DFT results

Q: What does r²SCAN give for the (10-10) surface of C14 TiCr2 [P63/mmc] (4.2 Å film)?
A: The computed band gap is 0.00 eV.

Q: What does HSE12s give for the (101) surface plane of lanthanum orthoniobate [I4₁/a, no. 88] (4.9-Å-thick slab)?
A: The computed band gap is 5.97 eV.
Experimentally, bulk LaNbO4 (monoclinic fergusonite, C2/c) has a band gap of 4.35 eV (powder, UV-vis diffuse reflectance).

Q: What does HSE give for CoInTi₂ [C2/m, no. 12]?
A: The computed band gap is 0.00 eV.

Q: What does r²SCAN give for the (101̄0) surface plane of Bi₂La₆Zn [P6̄2m, no. 189] (22.4-Å-thick slab)?
A: The computed band gap is 0.00 eV.

Task: estimate the GGA-PBEsol result for the (110) surface plane of AsPtSr [I4₁md, no. 109] (13.6-Å-thick slab).
Answer: computed band gap 0.00 eV
Experiment gives bulk AsPtSr (P63/mmc) a band gap of 0 eV (a metal, no gap).

Task: estimate the HSE result for a (100)-oriented slab of AsNbNi (≈9 Å thick, As → Ge substitution at the outermost As sites).
Answer: computed band gap 0.00 eV

Q: What does r²SCAN+D3(BJ) give for a 2D sheet of MoS₃SeW [P2/m, no. 10] (2-layer slab)?
A: The computed band gap is 1.36 eV.

Q: What does PBEsol+D3(BJ) give for the (100) surface of AgIBr2 [C2/m] (3.7 Å film)?
A: The computed band gap is 0.73 eV.

Q: What does GGA-PBEsol give for the (112̄0) surface plane of MoTa₇ [R3̄m, no. 166] (11.5-Å-thick slab)?
A: The computed band gap is 0.00 eV.

Q: What does HSE give for Cu₄S₅TeZr₂ [Cm, no. 8]?
A: The computed band gap is 0.79 eV.

Q: What does HSE give for the (110) surface plane of GaPd₂Sc [Fm3̄m, no. 225] (6.7-Å-thick slab)?
A: The computed band gap is 0.00 eV.

Task: estimate the LDA result for Hf2Se3 [P21/m].
Answer: computed band gap 0.00 eV

Task: estimate the r²SCAN+D3(BJ)+SOC result for the (11-20) surface of MgZrSe2 [P63/mmc] (9.3 Å film).
Answer: computed band gap 0.00 eV

Q: What does GGA-PBEsol give for the (010) surface plane of I₅Na₄Tl [Immm, no. 71] (9.9-Å-thick slab)?
A: The computed band gap is 3.20 eV.

Q: What does r²SCAN-L give for Ag₂Ca₂ClITe₂ [C2/m, no. 12]?
A: The computed band gap is 2.16 eV.

Q: What does HSEsol give for the (100) surface plane of Nb₇Ti [I4/mmm, no. 139] (9.2-Å-thick slab)?
A: The computed band gap is 0.00 eV.
In experiments on bulk Nb0.875Ti0.125 (alloy, Im-3m), the band gap is 0 eV (a metal, no gap).